## Hf2 Nb1 O8 Zr1 [Pmm2], -1.5% axial strain in the [100] direction
SevenNet-l3i5 (machine-learned potential) results
volume per atom: 11.4 Å3/atom

## Al1 B1 Ga1 N3 [P3m1]
r2SCAN meta-GGA results
computed minimum direct band gap: 3.399 eV

## Hf2 Ni1 Pt1 Sn2 [R3m], -0.75% biaxial strain parallel to (0001)
MACE-MPA-0 (machine-learned potential) results
volume per atom: 20.1 Å3/atom

## Cr1 O6 S1 [I4/mmm], at p = 7.5 GPa
DFT (PBEsol) results
remark: doubtful
volume per atom: 9.7 Å3/atom

## Ag1 Co2 Sn1 [Pmm2]
DFT (PBE) results
volume per atom: 15.4 Å3/atom

## tetragonal perovskite lead titanium oxide, under biaxial strain of +2% in the (001) plane, other dimensions fixed
GLLB-SC results
computed VBM–CBM gap: 3.21 eV

## As4 In1 Sc2 Y1 [I4/mmm]
PET-MAD-S 1.6 (machine-learned potential) results
enthalpy of formation: -1.19 eV per atom

## beta-indium(II) selenide
r²SCAN+D3(BJ) results
remark: doubtful: it includes the strain energy of another functional's geometry
enthalpy of formation: -0.67 eV per atom
lab value: InSe (R3m): formation enthalpy -118 kJ/mol (at 298 K)

## wurtzite magnesium telluride [P6₃mc], -1.2% biaxial strain parallel to (0001)
WC results
computed VBM–CBM gap: 2.38 eV
lab value: unstrained MgTe (β, wurtzite, P63mc): band gap 3.49 eV (direct)

## Mo1 Si4 Zr1 [P2]
LAK results
remark: doubtful: it includes the strain energy of another functional's geometry
enthalpy of formation: -0.33 eV per atom

## ordered Ge₀.₅Si₀.₅O₂ [C2], under biaxial strain of +3% in the (010) plane, other dimensions fixed
DFT (PBE) results
elastic strain energy: 7.760 meV per atom
mean in-plane stress (negative in compression): 2.722 GPa

## Cd2 Mg2 O7 Zn3 [R3m]
DFT (PBEsol) results
remark: doubtful: the gap is so narrow that the bands may be crossed or inverted
computed VBM–CBM gap: 0.09 eV

## C16 Zr₂Fe
PET-OMat-S (machine-learned potential) results
remark: without LO-TO splitting
highest Γ-point phonon frequency: 217 cm-1

## Mo1 O6 Re1 [Cmmm]
RPBE+U results
remark: doubtful
density of electronic states g(E) within roughly 0.4 eV on either side of the Fermi level: 0.219 states/eV per atom

## Hf1 O9 Pb3 Sn2 [Cmmm]
r2SCAN meta-GGA results
remark: doubtful
hole conductivity effective mass (directional harmonic mean): 1.759 m_0

## W2MoO9 [Cmmm], +1% biaxial strain in the (010) plane
DFT (PBEsol) results
unit cell dimension a: 7.467 angstrom
cell parameter along the b axis: 12.73 angstrom
c: 3.834 angstrom
density: 5.535 g/cm3
average nearest-neighbor distance ⟨dNN⟩: 1.906 angstrom
shortest center-to-vertex distance in the W coordination polyhedron: 1.901 angstrom

## alpha-germanium(II) sulfide
optB88-vdW results
volume per atom: 21.7 Å3/atom
lab value: volume 20.48 Å³/atom (diffraction)

## Au1 Fe1 O1 Te1 [Cmme]
SevenNet-0 (machine-learned potential) results
largest normal-mode wavenumber at the simulation cell's Brillouin-zone center: 397.6 cm-1

## ordered Nb₀.₅Ta₀.₅WMo₂ [R3̄m]
DFT (PBEsol) results
volume per atom: 15.9 Å3/atom

## ordered In₀.₅Ga₀.₅N [P3m1]
DFT (PBE) results
K0: 140 GPa

## Cd1 Cu1 O2 [R3m]
SevenNet-l3i5 (machine-learned potential) results
remark: without LO-TO splitting
highest Γ-point phonon frequency: 447 cm-1

## Ga4AlP2Sb3 [R3m], on the lattice of Ga4AlAs2Sb3
DFT (PBEsol) results
average nearest-neighbor distance ⟨dNN⟩: 2.508 angstrom
mean P-site bond distance (CN = 4): 2.490 angstrom

## Ge1 Mg1 O3 Zn1 [P3m1]
DFT (PBE) results
computed minimum direct band gap: 1.156 eV

## InGaPSb [Pmm2]
PBE+D3(BJ) results
K0: 57 GPa

## CdHgSe2 [P-4m2], -4.5% biaxial strain in the (001) plane
r²SCAN+rVV10 results
volume per atom: 28.1 Å3/atom

## Cu3 O2 Se1 [P6̄m2]
PET-MAD-S 1.6 (machine-learned potential) results
volume per atom: 13.6 Å3/atom

## C3 Nb2 Ta1 [Immm]
DFT-LDA results
volume per atom: 10.8 Å3/atom

## Ti2CN [P4/mmm]
DFT (PBEsol) results
unit cell dimension a: 3.003 angstrom
c: 4.249 angstrom
density: 5.276 g/cm3
average nearest-neighbor distance ⟨dNN⟩: 2.124 angstrom
shortest center-to-vertex distance in the Ti coordination polyhedron: 2.124 angstrom
maximum first-shell bond length around titanium: 2.124 angstrom

## wurtzite AlN [P63mc]
GW (G0W0@PBE) results
computed VBM–CBM gap: 5.79 eV
lab value: band gap 6.2 eV (2H, 300 K)

## ordered Sn₀.₂₅Si₀.₇₅O₂ [P4̄m2], at p = 6 GPa
optB88-vdW results
volume per atom: 18.7 Å3/atom

## Co3 Pb2 S2 [R3̄m]
optB88-vdW results
volume per atom: 16.9 Å3/atom

## ZrNb2N3 [P-3m1], at 8 GPa
DFT (PBEsol) results
volume per atom: 10.6 Å3/atom